Simulation summary

Formula, observed, Method, Volume [Å3/atom]
cubic BAs, volume = 13.63 Å³/atom (diffraction), vdW-DF-cx, 13.7